Computed values

rev-vdW-DF2 run on MoS2Se2Ta (space group P-6m2, no. 187), iodine dopant on a sulfur site, substituted fraction x = 1/8 finished: density of states within about 0.4 eV of the Fermi level = 0.280 states/eV per atom
GGA-PBEsol run on Cu2Sb2Sr (space group P4/nmm, no. 129), (100) facet, film thickness 11.3 Å finished: surface energy = 0.69 J/m2
PBE+D3(BJ) run on zinc silicon nitride (space group R-3m, no. 166), (11-20) facet, film thickness 8.5 Å finished: ionization energy = 5.36 eV
PBE+D3(BJ) run on arsenic triselenide (space group P2_1/c, no. 14), isolated sheet, 1L finished: calculated smallest direct gap = 1.669 eV; vs measured: bulk As2Se3 (phase not stated): smallest direct gap 2.2 eV (single crystal, optical absorption and photoconduction)
MEAM (force field) run on FeNi (space group C2/m, no. 12), (100) facet, film thickness 12.2 Å finished: surface energy = 1.94 J/m2
r2SCAN+D3(BJ) run on MoSeTe (space group P-3m1, no. 164), isolated sheet, 2-layer slab finished: mean distance to the nearest neighbour = 2.599 Å, height between the outermost atoms = 10.46 Å, mean spacing of the layers = 7.087 Å
GGA-PBEsol run on C5Hf7Ta (space group Cm, no. 8) finished: volume = 14.6 Å³/atom
GGA-PBE run on breithauptite (NiSb) (space group P63/mmc), (10-10) surface, 3.4 Å film finished: work function = 4.86 eV
GGA-PBE run on AlF5Fe (space group Immm, no. 71) finished: net magnetic moment = 0.57 μB/atom
PBE+D3(BJ) run on BiSbSeTe2 (space group C2/m, no. 12) finished: volume = 30.7 Å³/atom
MACE-MPA-0 (machine-learned potential) run on O6RuSr2Zr (space group C2/m, no. 12) finished: shear modulus (Hill average) = 62.36 GPa, Young's modulus (Hill average) = 161.2 GPa, highest zone-centre vibration of the computed cell = 622.5 cm⁻¹, Poisson's ratio (Hill average) = 0.292, longitudinal speed of sound in a polycrystal = 6.064 km/s, transverse speed of sound in a polycrystal = 3.285 km/s
GGA-PBEsol run on AgCuNiSn (space group Pm, no. 6), indium dopant on a silver site (next to 2 Ag, 2 Cu, 4 Ni and 4 Sn), 12.5% In doping finished: lattice constant a = 5.121 Å, lattice constant b = 4.290 Å, lattice constant c = 5.488 Å, mean distance from the doped site to its 12 nearest neighbours = 2.847 Å, change in volume per atom = 1.747 %
MACE-MPA-0 (machine-learned potential) run on L21 Co2MnSi, (110) facet, film thickness 5.8 Å finished: surface energy = 1.94 J/m2
PW91 run on MgSe2Zn, slab cut parallel to the (11-20) plane, approx. thickness: 8 Å, orientation: {110} (parent cubic basis) finished: calculated smallest direct gap = 2.324 eV
PET-OMAD-S (machine-learned potential) run on Ta (space group Im-3m) finished: longitudinal speed of sound in a polycrystal = 3.528 km/s, transverse speed of sound in a polycrystal = 1.230 km/s, elastic Debye temperature = 159.9 K; vs measured: longitudinal speed of sound 4100 m/s (bcc), transverse speed of sound 2.031 km/s (298 K, quasi-isotropic), Debye temperature 256 K (polycrystal, calorimetric, T^3 term of normal-state heat capacity in 3 T)
GGA-PBE run on Fe3P (space group I-4), S substituting for P, 25% S finished: lattice constant a = 9.057 Å, lattice constant c = 4.365 Å, mean distance from the doped site to its 9 nearest neighbours = 2.314 Å, change in volume per atom = 0.112 %
SCAN run on O4SiSn (space group P2, no. 3) finished: calculated widest gap near the Fermi level = 3.198 eV, calculated gap between filled and empty levels = 3.198 eV
rigid-ion Morse (force field) run on O6SnSr2Zr (space group P4/mmm, no. 123) finished: volume = 14.0 Å³/atom
r²SCAN run on AlAs4Ga3 (space group P3m1, no. 156), neutral aluminum-on-gallium antisite defect (site 2 of 3), vs. pure elements, 32 atoms/cell (remark: doubtful: it includes the strain energy of another functional's geometry) finished: formation energy = -0.35 eV
MACE-MPA-0 (machine-learned potential) run on As2FeKNi (space group I-4m2, no. 119) (remark: without LO-TO splitting) finished: highest zone-center phonon frequency = 247 cm-1
r²SCAN run on CdHg2Zn2Te5 (space group Imm2), (010) surface, 6.7 Å film finished: surface energy = 0.25 J/m2
PBE+U run on barium titanate (space group Amm2, no. 38), phosphorus dopant on an oxygen site (next to 2 Ti), substituted fraction x = 1/18 finished: calculated gap between filled and empty levels = 0.829 eV
GGA-PBEsol run on zinc-blende CdSe (space group F-43m) finished: lattice constant a = 6.073 Å, density = 5.675 g/cm³, mean distance to the nearest neighbour = 2.630 Å, shortest distance between two atoms = 2.630 Å; vs measured: a = 6.05 Å (sphalerite, 298 K), density 5.66 g/cm³ (zinc blende)
PET-OMat-S (machine-learned potential) run on N4S3SeTa4 (space group I4mm, no. 107) finished: formation energy = -0.84 eV/atom
GGA-PBE run on MgO3Sn2 (space group P2_1/m, no. 11), (010) facet, film thickness 6.0 Å finished: ionization energy = 4.58 eV
DFT-LDA run on AsGa3P2 (space group P3m1, no. 156), (11-20) facet, film thickness 3.9 Å finished: electron affinity = 3.82 eV
r2SCAN+rVV10 run on 2H-tungsten disulfide (space group P6_3/mmc, no. 194), isolated sheet, 2-layer slab finished: calculated smallest direct gap = 1.974 eV; vs measured: WS2 (P63/mmc): smallest direct gap 1.97 eV (roughly, as the A exciton's energy, at an unstated temperature, by spectroscopic ellipsometry, on exfoliated multilayer flakes)
r²SCAN run on half-Heusler yttrium platinum antimonide, (110) facet, film thickness 6.9 Å (remark: doubtful) finished: work function = 3.67 eV
HSE06@PBE run on AlCdInS4, isolated sheet (remark: doubtful) finished: ionization energy = 5.96 eV
GGA-PBEsol run on AlZn3 (space group P63/mmc) finished: density of states within about 0.4 eV of the Fermi level = 0.307 states/eV per atom, energy of mixing from Al and Zn in the P63/mmc structure = 49.33 meV/atom
MACE-MPA-0 (machine-learned potential) run on Al5InN2P4 (space group Pm, no. 6) finished: bulk modulus = 98 GPa
PBE+D3(BJ) run on S3Se5W4 (space group P3m1, no. 156), chlorine dopant on a selenium site (site 1 of 5), 20% Cl doping finished: calculated gap between filled and empty levels = 0.000 eV